Calculated properties

[DFT (LDA)] GeBiSbTe₄ (R3m, no. 160) (remark: doubtful: it includes the strain energy of another functional's geometry): energy of formation = -0.12 eV per atom
[rSCAN] cubic diamond (C), (111) surface plane, hydrogen-terminated film, 4.1 Å thick: ionization potential = 4.24 eV
[hybrid DFT (HSE06)] WSSe (R3m, no. 160), freestanding sheet, 2-layer stack: computed band gap = 1.62 eV [lab value: WSSe (R3m): optical gap 1.84 eV (film, 1 layer, photoluminescence band centre)]
[HSE06@PBE] InBi₂SbTe₃Se₃ (Cm, no. 8), freestanding sheet, 2-layer stack: computed smallest direct gap = 0.953 eV
[DFT (PBEsol)] Ga₃Sb₂As (Imm2, no. 44), neutral point defect Sbᵢ, relative to the pure elements, supercell of 30 atoms: defect formation energy = 2.82 eV
[DFT (r2SCAN)] Sc₂CN(110) (P4/mmm, no. 123), film thickness 6.9 Å: work function = 4.22 eV
[DFT (LDA)] AgYTe₂(100) (P-42₁m, no. 113), film thickness 10.4 Å: electron affinity = 4.76 eV
[PBE+D3(BJ)] Bi₂Sb₂Se₃S₃ (Cm, no. 8), freestanding sheet, 2-layer stack (remark: doubtful): electron affinity = 5.29 eV
[DFT (r2SCAN)] CoPdO₂ delafossite: density of states within about 0.4 eV of the Fermi level = 0.176 states/eV per atom
[vdW-DF-C09] GaTi₂(10-10) (P6₃/mmc, no. 194), film thickness 7.8 Å: work function = 3.67 eV
[DFT (r2SCAN)] AlGa₂Sb₃ (C222₁, no. 20), point defect Mg(Ga) (site 1 of 2), 6.25% Mg doping: lattice constant a = 6.163 Å, lattice constant b = 18.47 Å, lattice constant c = 6.158 Å, mean distance from the doped site to its 4 nearest neighbours = 2.757 Å, change in volume per atom = 0.513 %
[DFT (PBE)] LiMgVO4 (Cmcm): lattice constant a = 5.686 Å, lattice constant b = 8.660 Å, lattice constant c = 6.283 Å [lab value: a = 5.628, b = 8.612, c = 6.238 Å (293 K, diffraction, on the paper's own axes)]
[DFT (PBEsol)] Ga₇InAs₈ (P1, no. 1), neutral point defect V(Ga) (site 7 of 7), simulation box of 32 atoms: mean outward shift of the defect site's first shell of neighbours = -0.284 Å, largest shift of a host atom = 0.445 Å
[DFT (PBEsol)] Ga₂Tl₂TeSe₃ (Fmm2, no. 42): mean distance from Se to its 2 nearest neighbours = 2.445 Å
[PET-OMat-S (machine-learned potential)] Zn₂CdMgS₄ (P3m1, no. 156) (remark: without LO-TO splitting): top optical phonon = 368 cm⁻¹
[DFT (LDA)] ZnMgSe₂(11-20) (P3m1, no. 156), film thickness 8.2 Å (remark: doubtful: it includes the strain energy of another functional's geometry): surface energy = 0.52 J/m²
[revPBE] wakefieldite (VYO₄), (110) surface plane, film thickness 10.1 Å (remark: doubtful: it includes the strain energy of another functional's geometry): surface energy = 0.51 J/m²
[DFT (PBEsol)] Al₂CoO₄ spinel, neutral point defect Co(Al), simulation box of 28 atoms: computed widest gap near the Fermi level = 0.550 eV, computed gap between filled and empty levels = 0.550 eV [lab value: Al2CoO4 (Fd-3m): band gap 3.9 eV (powder, nanostructure, diffuse reflectance)]
[PW91] rutile VO₂(100) (P4₂/mnm, no. 136), film thickness 4.5 Å: net moment = 0.33 μB per atom
[PET-OMat-S (machine-learned potential)] MnPtSb (F-43m), neutral Sb-on-Mn antisite, 24-atom cell, from the pure elements: defect formation energy = 0.67 eV
[DFT (PBEsol)] LaSbTe(100) (P4/nmm, no. 129), film thickness 11.1 Å: work function = 4.45 eV
[DFT (r2SCAN)] α-CdSO₄, point defect Ag(Cd), 1/4 substitution (remark: doubtful): net spin moment of the cell = 0.333 μB, largest spin moment on one atom = 0.168 μB
[MACE-MPA-0 (machine-learned potential)] NbTaCN (R3m, no. 160), neutral point defect V(C), relative to the pure elements, supercell of 28 atoms: defect formation energy = 0.68 eV
[DFT (r2SCAN)] Nb3Au (Pm-3n), Li substituting for Au, 1 in 8 (remark: doubtful: it includes the strain energy of another functional's geometry): substitution energy = 1.78 eV